First-principles data

Sr2GaAl2Ge [Pmm2], neutral missing germanium atom, 24-atom cell; PBEsol; average outward breathing displacement of the defect's nearest neighbours: -0.118 angstrom; maximum host-atom displacement: 0.153 angstrom
rock-salt SrS [Fm-3m], (001) slab, 17.7 Å film; PBEsol; electron affinity: 2.32 eV
TiTaSiGe [Cm], (010) slab, 7.1 Å film; PBE; mean NN distance: 2.517 angstrom; separation of the film's two opposite outermost atomic planes: 5.657 angstrom; minimum nearest-neighbour distance: 2.472 angstrom
WMoSe2Te2 [P-6m2]; HSEsol; computed width of the largest electronic gap close to EF: 0.603 eV; computed energy of the lowest unoccupied state relative to the highest occupied state: 0.603 eV
L12 TiNi3 [Pm-3m]; r2SCAN; formation enthalpy: -0.45 eV per atom; vs experiment: TiNi3 (D024, P63/mmc): formation enthalpy -140 kJ/mol
Pb [Fm-3m]; MACE-MPA-0 (machine-learned potential); V/N: 31.3 Å3/atom; vs experiment: volume 30.32 Å³/atom (diffraction)
SiC [P63/mmc]; PBE; density of states within about 0.2 eV of the Fermi energy: 0.117 states/eV per atom
Ta2NbN3 [Amm2], (010) slab, 5.9 Å film; r2SCAN; workfunction: 4.37 eV